DFT results

With DFT-PBEsol, we obtain for a neutral native phosphorus interstitial in AlIn₂PAs₂ [P-3m1] (24-atom cell) a DOS near EF (about ±0.4 eV) of 0.296 states/eV per atom.
Calculations on Ru₃W [I4/mmm] with DFT-PBEsol yield a bulk modulus B of 339 GPa.
Measurements on Sb2SSe2 (alloy, Pnma) find a band gap of 1.25 eV (nanostructure, optical absorption). With HSE06+D3, we obtain for Sb₂SSe₂ [R3m] a calculated minimum direct energy gap of 0.798 eV and an orientationally averaged effective hole mass (harmonic average) of 1.343 m0.
With DFT-r2SCAN, we obtain for NiMoSi (100) [Pnma] (6.0 Å film) a DOS near EF (about ±0.2 eV) of 0.530 states/eV per atom.
Calculations on a neutral Ca-on-La antisite (site 1 of 2) in CaLa2Se4 [P2/m] (28-atom cell, from the pure elements) with DFT-PBEsol yield a defect formation energy of 1.77 eV.
Experiment gives undoped CaF2 (Fm-3m) a band gap of 12.6 eV. Calculations on barium at the calcium position in α-CaF₂ (6.25% Ba) with DFT-HSE06 yield a calculated max. energy gap near EF of 9.244 eV and a calculated energy gap between occupied and unoccupied states of 9.244 eV.
With DFT-PBEsol, we obtain for TaPd [P4/mmm] a lowest optical phonon frequency at Γ (imaginary shown as negative) of 130.2 1/cm.
Calculations on a neutral native rubidium interstitial in RbCsTe₃ [Cc] (30-atom cell, from the pure elements) with DFT-r2SCAN (remark: doubtful: it includes the strain energy of another functional's geometry) yield a defect formation energy of 0.27 eV.
Calculations on Al₃NbTi₂ (010) [Cmmm] (11.9 Å film) with DFT-PBEsol yield a DOS near EF (about ±0.2 eV) of 0.758 states/eV per atom.
With MS0, we obtain for a neutral sulfur vacancy (site 2 of 6) in W₃NbS₆Te₂ [Cm] (24-atom cell, from the pure elements) (remark: doubtful: it includes the strain energy of another functional's geometry) a defect formation energy of 3.17 eV.
Calculations on a neutral hydrogen interstitial defect in Ge₄Si₃ [I-4m2] (28-atom cell, Si-rich) with DFT-r2SCAN yield a defect formation energy of 1.71 eV.
Calculations on a slab cut parallel to the (110) plane of RuV (about 8 Å thick, with Mn for the outermost Ru) with DFT-r2SCAN (remark: doubtful) yield a net spin moment of 0.08 μ_B/atom.
In experiments on CaFeO3 (Pnma), the ordered moment is 3.5 μB (for Fe, the larger of two Fe moments, in a spiral model, at 15 K, by neutron diffraction, on a powder). Calculations on CaFeO3 [Pnma] with r2SCAN+rVV10 yield a DOS near EF (about ±0.4 eV) of 0.175 states/eV per atom, a near-EF spin polarization of 3.86 % and a largest local spin magnetic moment μ_spin of 3.246 μB.
Calculations on the (110) surface of Ba2ZnSn [Fm-3m] (11.6 Å film) with DFT-PBEsol yield a vacuum work function of 2.58 eV.
Calculations on the (110) surface of ScNbCo2Sb2 [Pmn21] (11.3 Å film) with r2SCAN+rVV10 yield a conduction band minimum below the vacuum level of 3.80 eV.
Calculations on MgLiBN₂ (100) [I-4m2] (15.1 Å film) with DFT-HSE06 yield an ionisation energy of 5.52 eV.
With HSE12, we obtain for a neutral Fe vacancy in Mg2FeCo3 [R-3m] (24-atom cell) a DOS near EF (about ±0.4 eV) of 0.263 states/eV per atom, a near-EF spin polarization of -8.83 %, a total spin moment ms of the cell of 31.53 μB and a largest local spin magnetic moment μ_spin of 3.235 μB.
Calculations on ZnMgSiGeP₄ [I-4] with DFT-r2SCAN yield a bulk modulus B of 82 GPa.
Calculations on BiScO₃ (001) [P2₁/c] (7.5 Å film) with DFT-HSE06 yield an average distance from each atom to its closest neighbor of 2.063 Å, a geometric slab thickness excluding atomic radii of 6.078 Å and a minimum interatomic distance of 1.996 Å.
Calculations on Pt₄ThLaSi₄ [Cmmm] with MS0 (remark: doubtful: it relaxed to a cell whose proportions differ from the given one's by over 8%) yield a calculated band gap Eg of 0.00 eV.
With DFT (LDA), we obtain for PbSrSe₂ (110) [P4/mmm] (12.3 Å film) a calculated band gap Eg of 1.27 eV.
With DFT-HSE06, we obtain for a slab cut parallel to the (100) plane of MoB (about 8 Å thick, with W for the outermost Mo) a calculated band gap Eg of 0.00 eV.
Calculations on Sb substituting for Ge (site 1 of 2) in Si3CGe2 [P3m1] (1 in 8) with r2SCAN+rVV10 (remark: doubtful: it includes the strain energy of another functional's geometry) yield a ΔE_sub of 1.22 eV.
Calculations on copper at the zinc position (3-fold site) in Zn₃RhCa₃ [P-1] (1 in 12) with MACE-MPA-0 (machine-learned potential) yield a ΔE_sub of 0.66 eV.
With HISS, we obtain for a 2D sheet of Ga₃InSe₄ (remark: doubtful) an ionisation energy of 6.67 eV.
With DFT-HSE06, we obtain for GaZn₃Sr₃ (001) [P-1] (14.6 Å film) a DOS near EF (about ±0.2 eV) of 0.544 states/eV per atom.
Calculations on tantalum at the scandium position in Ga₄ZrSc [Imm2] (12.5% Ta) with r2SCAN+SOC yield a DOS near EF (about ±0.4 eV) of 0.339 states/eV per atom.
With optB88-vdW, we obtain for Zn substituting for Si in YSi2 [P6/mmm] (1 in 16) (remark: doubtful: it includes the strain energy of another functional's geometry) a ΔE_sub of -0.96 eV.
Calculations on titanium at the europium position in Bi₂EuO₄Br [P4/mmm] (1 in 4) with DFT-r2SCAN yield a ΔE_sub of 0.85 eV.
Calculations on Ga₂MgS₂Te₂ [P1] with DFT-PBEsol yield a formation energy per atom of -0.65 eV atom⁻¹.
With DFT-r2SCAN, we obtain for Ga₃NP₂ (010) [Imm2] (21.9 Å film) a specific surface energy of 0.91 J m⁻².
Measurements on bulk GeO2 (rutile, P42/mnm) find a band gap of 4.6 eV. Calculations on GeO₂ (100) [Pnma] (4.8 Å film) with PBEsol+D3 yield a calculated band gap Eg of 2.67 eV.